DFT results

1. trigonal In₃Au₂Co₂Sb₃ in P3m1: HSEsol calculated band gap 0.0 eV
2. rhombohedral Sr₃Bi₂O₈ in R3̄m: DFT-PBEsol (remark: without LO-TO splitting) top optical phonon 715 cm⁻¹
3. hexagonal FeRh₃ in P6₃/mmc, at the lattice parameters of NbRh₃: DFT-HSE06 net moment 1.2 μB per atom
4. tetragonal Pb₂AuCuS₂F₂ in P4̄m2: DFT-r2SCAN energy of formation -1.1 eV per atom
5. monoclinic Sr₂MgGeN in P2₁/m: HSE12s volume 25 Å³ per atom
6. Ti4Ru2Fe4Ir2Zn3Ga in Fmm2, at 2 GPa: GAM (remark: doubtful) net moment 0.4 μB per atom
7. tetragonal MgMnGe in P4/nmm: WC net moment 0.7 μB per atom
8. tetragonal CO₂ in P4₂/mnm, pressure: 1.5 GPa: rVV10 (remark: doubtful: two programs disagree under rVV10) hole mass (harmonic mean over directions) 2.470 m_e
9. monoclinic K₄TlInCl₆ in C2/m, +1.5% (010) biaxial strain: HSE06+BSE binding energy of the lowest direct exciton 1.059 eV, energy of the lowest bright exciton 3.306 eV, refractive index at 589 nm with excitons 2.031
10. orthorhombic C₂Cl₄N₃P in Cmcm, +1% (001) biaxial strain: rev-vdW-DF2 (remark: doubtful) mean electron mass 5.00 electron masses
11. trigonal Ga₆Al₂Se₅S₃ in P3m1, (0001) in-plane biaxial strain of +3%, no out-of-plane cell relaxation: HSE06+D3 calculated smallest direct gap 1.776 eV, hole mass (harmonic mean over directions) 0.801 m_e, energy relative to the unstrained cell 16.28 meV/atom, mean in-plane stress, positive in tension 3.500 GPa
12. orthorhombic InB₃PBi₃ in Pmm2: PET-OMAD-S (machine-learned potential) (remark: without LO-TO splitting) top optical phonon 685 cm⁻¹
13. tetragonal ordered W₁.₅Mo₁.₅Ni in P4mm: MACE-MPA-0 (machine-learned potential) volume 15 Å³ per atom
14. tetragonal UPt₂In in I4/mmm, +2% (001) biaxial strain: DFT-r2SCAN volume 20 Å³ per atom
15. tetragonal TiTaNiGa₅ in P4/mmm: DFT-r2SCAN calculated band gap 0.0 eV
16. tetragonal AgAlGeO₄ in I4̄: DFT-PBEsol volume 14 Å³ per atom
17. Ga2AlNAs2 in P3m1: DFT-r2SCAN density 4.867 g/cm³, mean distance to the nearest neighbour 2.193 Å, lattice constant a 3.752 Å, lattice constant c 18.49 Å, mean distance from the As site to its 4 nearest neighbours 2.390 Å
18. hexagonal ScPd₂Sb in P6₃/mmc: PET-OMat-S (machine-learned potential) elastic Debye temperature 242.6 K
19. In2AlP2As in Cm: evGW0@r²SCAN calculated band gap 1.8 eV
20. monoclinic CrIrZn₄ in C2/m: DFT-PBEsol (remark: not the ground state) density of states within about 0.4 eV of the Fermi level 0.444 states/eV per atom, shear modulus (Hill average) 79.62 GPa, Young's modulus (Hill average) 203.6 GPa, highest zone-centre vibration of the computed cell 261.7 cm⁻¹, largest spin moment on one atom 3.053 μB, Poisson's ratio (Hill average) 0.278
21. La4ZrN5 in I4/m: DFT-HSE06 energy of formation -1.4 eV per atom
22. tetragonal Fe₄Ni₂InGa in P4̄m2: DFT-PBEsol lattice constant a 4.059 Å, lattice constant c 5.910 Å, density 8.959 g/cm³, mean distance to the nearest neighbour 2.483 Å
23. tetragonal HfTaW₂Ge₂ in P4mm: PET-OMAD-S (machine-learned potential) volume 17 Å³ per atom
24. Al2Ni in I4/mcm: SevenNet-0 (machine-learned potential) volume 14 Å³ per atom
25. trigonal BaRhO₆I in P312: vdW-DF (remark: doubtful) mean electron mass 2.03 electron masses
26. hexagonal TeO₃ in P6₃22: DFT-r2SCAN volume 11 Å³ per atom [experiment: TeO3 (R-3c): volume = 11.35 Å³/atom (diffraction)]
27. tetragonal NbNi₂Al in P4/mmm: PET-OMat-S (machine-learned potential) (remark: without LO-TO splitting) top optical phonon 316 cm⁻¹
28. Fe5NiPt6 in Immm: SevenNet-l3i5 (machine-learned potential) (remark: not the ground state) bulk modulus 215 GPa
29. Rh4NiPtAl6 in P4/mmm: WC density of states within about 0.4 eV of the Fermi level 0.362 states/eV per atom
30. C5FeO5 in C2/c, -2.4% biaxial strain in the (100) plane: rVV10 (remark: doubtful) hole mass (harmonic mean over directions) 5.916 m_e
31. hexagonal NaNbS₂ in P6̄m2, -3% (0001) biaxial strain: DFT-PBEsol calculated band gap 0.5 eV
32. rhombohedral Ag₄CuCl₅ in R3m: vdW-DF-C09 mean electron mass 0.28 electron masses